Task: estimate the r2SCAN+SOC result for a (0001)-oriented surface of α-quartz germania (9.5 Å thick film).
Answer: electron affinity 4.65 eV

Q: What does r2SCAN+rVV10 give for a (100) film of SnSiO4 (about 9 Å thick (on the ordered crystal's own axes))?
A: The electron affinity is 5.43 eV.

Q: What does HSE06 hybrid DFT give for a (112̄0)-oriented surface of CaMg₂Bi₂ (P3̄m1) (9.6 Å thick film)?
A: The electron affinity is 3.31 eV.

Q: What does GGA-PBE give for the (100) surface of TlGaSe2 (I4/mcm) (15.6 Å film)?
A: The electron affinity is 4.90 eV.

Q: What does DFT-LDA give for a 2D form of SbGaSe₂Te (C2/m) (2 ML)?
A: The electron affinity is 4.99 eV.

Task: estimate the WC result for a (100)-oriented surface of SnSi₃ (Pmn2₁) (6.0 Å film with H-terminated surfaces).
Answer: electron affinity 3.39 eV

Q: What does HSE06 hybrid DFT give for a (110)-oriented surface of rock-salt lead selenide (Fm3̄m) (4.4 Å thick film)?
A: The electron affinity is 3.05 eV.
Experimentally, PbSe (Fm-3m) has an electron affinity of 4.2 eV.

Q: What does HSE06@PBE give for a (110)-oriented surface of zinc-blende ZnSe (10.0 Å thick film)?
A: The electron affinity is 3.53 eV.
When the (110) surface of ZnSe (F-43m) is measured, the electron affinity is 4.12 eV ((110) face, photoemission ionisation energy minus band gap).

Task: estimate the r2SCAN+rVV10 result for a (112̄0)-oriented surface of CdHg₂SeTe₂ (P3m1) (4.6 Å thick film).
Answer: electron affinity 3.67 eV

Task: estimate the rev-vdW-DF2 result for a sheet of PbSnBr4 (C2/m) (2 layers).
Answer: electron affinity 4.48 eV

Task: estimate the HSE06@PBE result for a (100)-oriented surface of tetragonal zirconium dioxide (3.6 Å thick film).
Answer: electron affinity 1.89 eV
In the lab, ZrO2 (phase not stated) shows an electron affinity of 2.5 eV.

Q: What does TPSS give for a (111)-oriented surface of antifluorite potassium sulphide (17.0 Å thick film)?
A: The electron affinity is 0.84 eV.

Task: estimate the GGA-PBE result for the (11-20) surface of LiZnSb (P63mc) (8.7 Å film).
Answer: electron affinity 3.26 eV

Q: What does HSEsol give for a 2D form of Janus SnSSe (1 layer thick) (remark: doubtful)?
A: The electron affinity is 4.96 eV.

Task: estimate the HSE06 hybrid DFT result for a thin (101̄0)-oriented layer of magnesium telluride (roughly 7 angstroms thick).
Answer: electron affinity 3.93 eV

Task: estimate the r2SCAN meta-GGA result for the (11-20) surface of In4AlPAs4 (R3m) (6.4 Å film).
Answer: electron affinity 4.50 eV

Task: estimate the HSEsol result for a (100)-oriented surface of CdHgTe₂ (Pmn2₁) (9.2 Å thick film).
Answer: electron affinity 3.90 eV

Q: What does revTPSS give for a 2D form of MoSeTe (P3̄m1) (3 ML) (remark: doubtful)?
A: The electron affinity is 4.46 eV.

Q: What does RPBE give for the (11-20) surface of MgZn4Te5 (R3m) (6.6 Å film)?
A: The electron affinity is 3.24 eV.

Q: What does GGA-PBEsol give for a neutral missing Se atom (next to 2 Al and 1 Ga) in a sheet of Al₂InGaSe₄ (32-atom simulation cell) (remark: doubtful)?
A: The electron affinity is 4.54 eV.

Q: What does GGA-PBE give for the (110) surface of HfNiSi (F-43m) (4.0 Å film)?
A: The electron affinity is 3.74 eV.

Q: What does GGA-PBEsol give for the (100) surface of HfO2 (Pca21) (5.2 Å film)?
A: The electron affinity is 3.33 eV.
In experiments on HfO2 (phase not stated), the electron affinity is 2.7 eV.

Task: estimate the HSE06@PBE result for a (010)-oriented surface of AlBN₂ (Cm) (6.7 Å thick film).
Answer: electron affinity 2.55 eV

Q: What does GGA-PBE give for a (112̄0)-oriented surface of InGaN₂ (R3m) (10.1 Å thick film)?
A: The electron affinity is 4.40 eV.

Q: What does GGA-PBE give for a (112̄0)-oriented surface of CdHgZn₃S₅ (R3m) (7.8 Å thick film)?
A: The electron affinity is 3.86 eV.

Q: What does GGA-PBEsol give for a (110)-oriented surface of zinc-blende SnGe (8.6 Å film with H-terminated surfaces)?
A: The electron affinity is 3.78 eV.

Q: What does r2SCAN meta-GGA give for a (110)-oriented surface of periclase (magnesium oxide) (8.9 Å thick film)?
A: The electron affinity is 2.23 eV.
Measurements on MgO (Fm-3m) find an electron affinity of 1 eV.

Q: What does vdW-DF2 give for a 2D form of SnPtS₂Se₂ (C2/m) (1 layer thick)?
A: The electron affinity is 5.17 eV.

Q: What does GGA-PBEsol give for a (110)-oriented surface of sodium nitrite (Imm2) (11.9 Å thick film)?
A: The electron affinity is 3.24 eV.

Task: estimate the HSE06@PBE result for a (010)-oriented surface of distrontium silicide (Pnma) (10.2 Å thick film).
Answer: electron affinity 2.28 eV

Task: estimate the PBE+D3(BJ) result for a sheet of InGaS2 (R3m) (2 layers) (remark: doubtful).
Answer: electron affinity 4.28 eV

Task: estimate the PBE0 result for a (112̄0)-oriented surface of ilmenite cadmium metastannate (11.0 Å thick film).
Answer: electron affinity 4.87 eV